DFT results

Crystal, Space group, Case, Functional, Remark, Result, experimental value
Ag6InSn, "Pmm2, no. 25", "neutral vacant Sn site (Va_Sn), simulation box of 32 atoms", revPBE, -, density of states N(E) averaged over approximately EF ± 0.4 eV 0.280 states/eV per atom, -
ordered In0.5Ga0.5N, "Pmc2_1, no. 26", "(010) slab, 17.5 Å thick layer", PET-OMat-S+D3(BJ) (machine-learned potential), -, E_surf 1.73 J/m², -
Cs2CaHgF6, "Fm-3m, no. 225", -, SevenNet-l3i5 (machine-learned potential), -, incompressibility 45 GPa, -
Sb3In2GaSe6Te3, -, sheet, GGA-PBEsol, -, mean nearest-neighbour distance 2.774 Å; vertical distance between the top and bottom atoms 6.640 Å; a 6.931 Å; average distance from Ga to its 6 nearest neighbors 2.697 Å; average distance from In to its 6 nearest neighbors 2.800 Å, -
ordered Ge0.25Si0.75, "Pmm2, no. 25", "neutral vacant Si site (Va_Si) (site 3 of 3), 32-atom supercell under +1% (100) biaxial strain ({110} of the parent cubic lattice)", GGA-PBEsol, -, average nearest-neighbor outward relaxation at the defect site -0.183 Å; displacement d_max of the most displaced host atom 0.364 Å, -
CdTe, -, "(10-10) film, about 12 Å thick, with S for the outermost Te", GGA-PBE, -, ionization potential 5.45 eV, -
WS2, "P6_3/mmc, no. 194", "ultrathin sheet, layer number N = 1", vdW-DF, -, conduction band minimum below the vacuum level 4.29 eV, "WS2 (R3m): electron affinity = 3.62 eV (film, 1 layer, inverse photoemission with UPS)"
Ru2NiCu, R-3m, -, GGA-PBEsol, -, a 2.597 Å; c-axis lattice parameter 25.23 Å; ρ_calc 10.96 g cm⁻³; mean nearest-neighbour distance 2.552 Å; shortest nearest-neighbor distance 2.538 Å, -
Sc2InN3, Immm, -, GGA-PBE, -, formation energy per atom -1.14 eV/atom, -
MoP, "P3m1, no. 156", "Cl substituting for P (Cl_P), 1-in-18 replacement", r²SCAN, -, substitution energy E_sub 2.99 eV, -
clinopyroxene MgGeO3, "C2/c, no. 15", "(001) slab, 10.3 Å thick layer", r²SCAN, -, conduction band minimum below the vacuum level 4.37 eV, -
Ge3SSeTe, "Cm, no. 8", -, PET-OMAD-S (machine-learned potential), without LO-TO splitting, top zone-centre optical mode 224 cm-1, -